Calculated properties

Task: estimate the PBEsol result for InO (space group P41212).
Answer: V/N 21.9 A^3/atom

Q: What does HSE06+D3(BJ) give for NbMo2S3Se3 (space group P3m1) (-1% [1-100] uniaxial strain)?
A: The calculated bandgap energy is 0.00 eV.

Task: estimate the PBEsol result for PtGe (space group P63/mmc) (cell parameters taken from NiGe).
Answer: electronic density of states near the Fermi level (within about 0.2 eV) 0.267 states/eV per atom

Task: estimate the MACE-MPA-0 (machine-learned potential) result for SbAlPAs (space group Cm) (remark: without LO-TO splitting).
Answer: highest phonon wavenumber at q = 0 (without LO–TO splitting) 385 cm-1

Q: What does r2SCAN give for C4H8N10O8 (space group P-1) (+3% biaxial strain in the (001) plane) (remark: doubtful)?
A: The CBM effective mass is 6.36 m₀.

Q: What does r2SCAN give for Y2FeAu (space group P4/mmm) (+0.75% biaxial strain parallel to (001)) (remark: doubtful)?
A: The net spin moment is 0.50 μB per atom.

Q: What does MACE-MPA-0 (machine-learned potential) give for Hf2FeSi (space group I-4m2) (remark: without LO-TO splitting)?
A: The highest phonon wavenumber at q = 0 (without LO–TO splitting) is 344 cm-1.

Q: What does r2SCAN give for CaPd4In2Sn (space group R-3m)?
A: The V/N is 18.4 A^3/atom.

Task: estimate the rVV10 result for SbO2IF8 (space group P21/c) (at 4 GPa).
Answer: V/N 12.3 A^3/atom
Measurements on SbO2IF8 (P21/c) at ambient pressure find a volume of 14.60 Å³/atom (diffraction).

Q: What does HISS give for Nb2Mo5 (space group C2/m) (-3% biaxial strain in the (001) plane)?
A: The V/N is 15.4 A^3/atom.

Q: What does PET-OMat-S (machine-learned potential) give for TiTaRe3 (space group Fmm2) (at 10 GPa)?
A: The V/N is 15.2 A^3/atom.

Q: What does SCAN+rVV10 give for Ge5Si3C6 (space group Cm) (remark: doubtful: it includes the strain energy of another functional's geometry)?
A: The E_form is 0.45 eV per atom.

Task: estimate the WC result for B2 SnTe (at 8 GPa).
Answer: V/N 24.6 A^3/atom
Measurements on SnTe (Fm-3m) at ambient pressure find a volume of 31.11 Å³/atom (diffraction).

Q: What does r2SCAN give for Zr2TiC2 (space group P4/mbm)?
A: The E_form is -0.55 eV per atom.

Task: estimate the HSE06 result for Na6Bi2SC4O16 (space group Fd-3) (remark: doubtful: it includes the strain energy of another functional's geometry).
Answer: E_form -1.53 eV per atom

Q: What does r2SCAN give for HfTi4N (space group C2/c)?
A: The shortest Hf–X distance (X in the first shell) is 2.963 angstrom and the longest Hf bond length in the first coordination shell is 3.114 angstrom.

Q: What does HSEsol give for HfSnPtTe6 (space group P3m1) (at 4.5 GPa)?
A: The electronic density of states near the Fermi level (within about 0.2 eV) is 0.257 states/eV per atom.

Q: What does evGW0@r²SCAN give for CO2 (space group Pbcn)?
A: The calculated bandgap energy is 11.14 eV.

Task: estimate the RPA@r²SCAN result for Hf3TiC3N (space group Amm2).
Answer: E_form -1.24 eV per atom

Q: What does WC give for MoTiSiC3 (space group P3m1)?
A: The electronic density of states near the Fermi level (within about 0.2 eV) is 0.443 states/eV per atom.

Q: What does PBEsol+DMFT give for Rh3Te4 (space group R-3m)?
A: The largest lasting magnetic moment of any d shell in the paramagnetic regime is 0.075 μB, the largest unscreened (instantaneous) d-shell local moment is 1.174 μB and the quasiparticle mass enhancement 1/Z is 1.081.

Q: What does PET-MAD-S 1.6 (machine-learned potential) give for BaTaP2 (space group R-3m) (remark: without LO-TO splitting)?
A: The highest phonon wavenumber at q = 0 (without LO–TO splitting) is 356 cm-1.

Q: What does PBEsol give for Ti4PbSb (space group P-6m2)?
A: The calculated bandgap energy is 0.00 eV.

Task: estimate the BLYP result for TlIrCrO6 (space group P312) (remark: doubtful).
Answer: net spin moment 0.04 μB per atom

Q: What does PET-MAD-S 1.6 (machine-learned potential) give for Ti5TeS3 (space group Cm)?
A: The min. optical phonon freq. at Γ (imag. as negative) is 115.1 cm-1.

Q: What does SOGGA give for Li3NbS2Se2 (space group Cmm2) (+0.8% biaxial strain parallel to (100))?
A: The V/N is 28.3 A^3/atom.

Q: What does rVV10 give for BiPbF7 (space group P-1)?
A: The bulk modulus is 26 GPa.

Q: What does rev-vdW-DF2 give for Ca2Al2S5 (space group P-3m1)?
A: The V/N is 22.4 A^3/atom.

Task: estimate the r2SCAN result for Ca2Pb (space group Pnma).
Answer: density 4.865 g/cm^3, mean nearest-neighbour (NN) spacing 3.226 angstrom, b 5.116 angstrom, unit-cell parameter c 9.593 angstrom and average distance from the Pb site to its 10 nearest neighbors 3.504 angstrom
Experiment gives it a = 8.072, b = 5.1, c = 9.647 Å (cell quoted from ICSD entry 58920, on the paper's own axes).

Q: What does TPSS give for ScAgS2O8 (space group C2/m) (remark: doubtful: it includes the strain energy of another functional's geometry)?
A: The E_form is -1.66 eV per atom.

Task: estimate the HSE06+D3 result for F (space group Cmce) (at 4 GPa).
Answer: calculated bandgap energy 6.28 eV

Task: estimate the r2SCAN result for CeNF (space group R-3m).
Answer: V/N 14.4 A^3/atom